{"compound": "NbRhSn", "space_group": "#216", "method": "r²SCAN+rVV10", "calculated density [g/cm3]": 8.99, "energy above the convex hull of competing phases [meV per atom]": -148, "E_coh [eV/atom]": 5.94, "lab value": "density 9.06 g/cm³ (AgAsMg type, powder, X-ray density)"}
{"compound": "GdAuGe", "space_group": "#186", "method": "r2SCAN", "exothermicity of the N2 uptake reaction [eV per molecule]": 2.03, "gravimetric N2 uptake in the first step [%]": 2.2}
{"compound": "PbFCl-type barium fluoroiodide", "method": "HSE06+D3", "net magnetization [μ_B/atom]": 0.00}
{"compound": "cuprous ferrite", "space_group": "#92", "method": "r2SCAN", "net magnetization [μ_B/atom]": 0.00, "lab value": "CuFeO2 (delafossite, rhombohedral, R-3m): saturation moment per atom 1.25 μB (powder, in a saturating field, 8 K, pulsed-field magnetization)"}